DFT (PBE) predicts that a neutral Al-on-Cu antisite (next to 7 Al and 5 Cu) in Cu3Al4 (C2/m) (35-atom cell) has a mean density of states in a window of roughly ±0.4 eV centred on EF of 0.342 states/eV per atom. EAM (force field) gives ε-Fe a cell volume per atom of 11.7 Å³/atom. When Fe (Im-3m) is measured, the volume is 11.84 Å³/atom (diffraction).